[MACE-MPA-0 (machine-learned potential)] Cr1 In1 Pt2 (space group #123), -2.4% biaxial strain parallel to (001): volume = 16.1 A^3/atom
[GFN1-xTB (tight binding)] Ir7Pt (space group Fmm2), +3% uniaxial strain along [001]: volume = 16.0 A^3/atom
[r²SCAN] Bi2 In5 P1 Sb2 (space group #119): volume = 34.4 A^3/atom
[r²SCAN] Ce2 Fe1 N1 Ni1 (space group #123): volume = 17.3 A^3/atom
[GGA-PBEsol] O6 Ru1 Sr3 (space group #12): volume = 14.4 A^3/atom
[PET-OMat-S (machine-learned potential)] Ge3 Ni5 Pt3 Si5 (space group #8): volume = 14.0 A^3/atom
[PET-OMAD-S+D3(BJ) (machine-learned potential)] hexagonal perovskite BaNiO3, -1% biaxial strain parallel to (11-20): volume = 12.4 A^3/atom; vs measured: unstrained BaNiO3 (P63/mmc): volume = 13.20 Å³/atom (diffraction)
[rMS-RPBEl] SrInAlF6 (space group P312): volume = 19.6 A^3/atom
[rigid-ion Morse (force field)] Ca1 O10 Sr1 Ti4 (space group #1): volume = 13.1 A^3/atom
[r²SCAN] Zr2S3 (space group C2/m): volume = 20.5 A^3/atom
[PET-MAD-S 1.6 (machine-learned potential)] B1 C1 Sc6 (space group #10), -1.6% biaxial strain parallel to (001): volume = 20.0 A^3/atom
[r²SCAN] Au1 Cs1 Hg1 S2 (space group #67): volume = 29.6 A^3/atom
[HSE] Ruddlesden-Popper Ba2ZrO4 (space group I4/mmm), +1% uniaxial strain along [001]: volume = 16.9 A^3/atom; vs measured: unstrained Ba2ZrO4 (I4/mmm): volume = 17.16 Å³/atom (diffraction)
[TM] TiNbSi2As2 (space group P4mm): volume = 15.6 A^3/atom
[r²SCAN] Y2Ga2Si2N (space group I4/mmm): volume = 18.3 A^3/atom
[r²SCAN] Ag3 Al1 Ga2 S6 (space group #157), P31m site ordering, fraction of unlike pairs = 67%: volume = 18.7 A^3/atom
[BEEF-vdW] Ta (space group #227): volume = 18.9 A^3/atom; vs measured: Ta (P-421m): volume = 18.34 Å³/atom (diffraction)
[GFN1-xTB (tight binding)] zinc-blende InP (space group F-43m): volume = 26.7 A^3/atom; vs measured: volume = 25.03 Å³/atom (diffraction)
[GGA-PBEsol] Pt1 Zr3 (space group #63): volume = 20.5 A^3/atom
[r²SCAN] Ga1 O4 Os1 (space group #14): volume = 10.4 A^3/atom
[GGA-PBEsol] Ni2 Np1 (space group #227): volume = 13.8 A^3/atom; vs measured: volume = 14.90 Å³/atom (diffraction)
[PET-OMat-S (machine-learned potential)] ordered CoS0.25Se0.75 (space group #31): volume = 15.9 A^3/atom
[HSE] Hf10PdPt (space group C2/m): volume = 21.1 A^3/atom
[optPBE-vdW] C1 Te2 (space group #136): volume = 39.1 A^3/atom